TaSiC2 in P3m1 / SevenNet-l3i5 (machine-learned potential) / volume per atom: 12.4 A^3/atom
RuPtGeSi in P21 / PBE / a: 4.865 angstrom / cell parameter along the b axis: 4.831 angstrom / lattice constant c: 4.892 angstrom / crystal density: 11.46 g cm⁻³ / mean distance to the closest neighbouring atom: 2.532 angstrom / interaxial angle β in the conventional cell: 90.94 deg
2H-SnS2 in P-3m1, sheet, 1 layer / r²SCAN+D3(BJ) / computed smallest valence-to-conduction band gap at the same k-point: 2.170 eV; vs expt.: bulk SnS2 (P-3m1): smallest direct gap = 2.88 eV (optical measurement)
Ga2AlBN2P2 in Pm / SCAN (remark: doubtful: it includes the strain energy of another functional's geometry) / enthalpy of formation: -0.43 eV per atom
InGa2AsSb2 in P3m1, (11-20) surface, 8.6 Å film / HSE06 / E_vac − E_CBM: 3.70 eV
lanthanum copper oxytelluride in P4/nmm, (100) surface, 4.2 Å thick film / PBE / computed E_gap: 0.91 eV; vs expt.: bulk LaCuOTe (P4/nmm): band gap = 2.4 eV (powder, optical measurement)
PtCuSn2 in Pnnm, (010) surface, 7.1 Å film / PBE / DOS within ~0.2 eV of E_F: 0.506 states/eV per atom
CaNi2P2 in I4/mmm, (100) surface, 5.8 Å thick film / PBE / DOS within ~0.2 eV of E_F: 0.469 states/eV per atom
Sc2InN3 in P-3m1, (10-10) surface, 11.1 Å film / PBEsol / E_vac − E_CBM: 3.42 eV
CaNi2As2 in I4/mmm, P-on-As substitution (P_As), 1 out of 10 / PBE / a: 4.091 angstrom / lattice constant c: 9.917 angstrom / doped-site bond distance d_avg, averaged over the 5 nearest neighbours: 2.279 angstrom / atomic volume change ΔΩ/Ω_0: -1.348 %
HfTa2C3 in Immm / PBEsol (remark: doubtful: it includes the strain energy of another functional's geometry) / enthalpy of formation: -0.80 eV per atom
dimolybdenum nitride in R-3m / PBEsol / enthalpy of formation: -0.40 eV per atom; vs expt.: Mo2N (phase not stated): formation enthalpy = -0.282 eV/atom (298.15 K, combustion calorimetry)
CoNi2Si6 in P-3m1, (11-20) surface, 3.8 Å thick film / PBEsol / surface formation energy: 1.65 J m-2
NaAgClBr in R3m, neutral antisite Br on the Ag sublattice (Br_Ag), 28 atoms/cell / PBEsol / mean radial shift ⟨Δr⟩ of the defect's first neighbours (negative if inward): 0.222 angstrom / maximum change in position of a host atom: 0.582 angstrom
InAlNSb in R3m, (11-20) surface, 7.9 Å film / PBE / E_vac − E_CBM: 4.49 eV
defect chalcopyrite HgIn2Te4 in I-4, neutral In vacancy (V_In) (site 1 of 2), 35 atoms/cell / PBEsol / mean radial shift ⟨Δr⟩ of the defect's first neighbours (negative if inward): -0.742 angstrom / maximum change in position of a host atom: 0.931 angstrom